First-principles data

* NbVRh<sub>2</sub>Pt<sub>2</sub>Zn<sub>2</sub> in C222: HSE06 net magnetization 0.18 μB per atom
* Y<sub>2</sub>RuSi in P4/mmm: revTPSS calculated band gap 0.00 eV
* fluorite-type SnO2 in Fm-3m: SevenNet-0 (machine-learned potential) volume 11.4 Å³ per atom; vs expt.: SnO2 (P42/mnm): volume 11.91 Å³/atom (diffraction)
* chalcopyrite-type CuPN<sub>2</sub>: TM volume 9.5 Å³ per atom
* TaNb5S6 in P-31m, +3% biaxial strain in the (0001) plane, other dimensions held: LDA mean density of states in a window of roughly ±0.4 eV centred on E<sub>F</sub> 0.636 states/eV per atom, strain energy E<sub>s</sub> 33.99 meV/atom, mean in-plane stress σ<sub>∥</sub> (positive = tensile) 11.46 GPa
* Sn<sub>3</sub>Si<sub>3</sub>GeC<sub>3</sub> in Cm: PBEsol mean density of states in a window of roughly ±0.4 eV centred on E<sub>F</sub> 0.189 states/eV per atom, highest Γ-point phonon frequency of the simulation cell 754.6 1/cm
* Cs<sub>3</sub>SbS<sub>3</sub> in R3m: r2SCAN+D4 E<sub>form</sub> -1.17 eV per atom
* Ca4SnP in P4/mmm: PET-MAD-S 1.6 (machine-learned potential) B<sub>0</sub> 36 GPa